Simulation summary

We ran r2SCAN on wurtzite aluminum nitride (remark: without LO-TO splitting) and found that its highest-frequency Γ mode without LO–TO splitting is 740 cm⁻¹. Experimentally, AlN (F-43m) has a highest zone-centre phonon of 646 cm⁻¹ (film, infrared spectroscopic ellipsometry).